KCuO (I4/mmm): theory against experiment

Lattice constant a: calculated: PBEsol 9.168 Å; HSE06 9.357 Å; r2SCAN 9.257 Å | measured: 9.35 Å (diffraction)
Lattice constant c: calculated: PBEsol 5.446 Å; HSE06 5.503 Å; r2SCAN 5.488 Å | measured: 5.44 Å (diffraction)
Volume: calculated: PW91 20.46 Å³/atom; r2SCAN 19.54 Å³/atom; r2SCAN+D3(BJ)-ATM+SOC 19.18 Å³/atom; PBE 20.5 Å³/atom; PET-OMAD-S (machine-learned potential) 19.25 Å³/atom; r2SCAN+U+rVV10 19.12 Å³/atom; SOGGA 19.24 Å³/atom; SevenNet-0+D3(BJ) (machine-learned potential) 19.22 Å³/atom; HISS 19.79 Å³/atom; PBEsol 19.26 Å³/atom; MACE-MPA-0+D3(BJ) (machine-learned potential) 19.48 Å³/atom; HSE06 20.08 Å³/atom; PBE+D3(BJ) 19.51 Å³/atom; r2SCAN+rVV10 19.12 Å³/atom | measured: 19.82 Å³/atom (diffraction)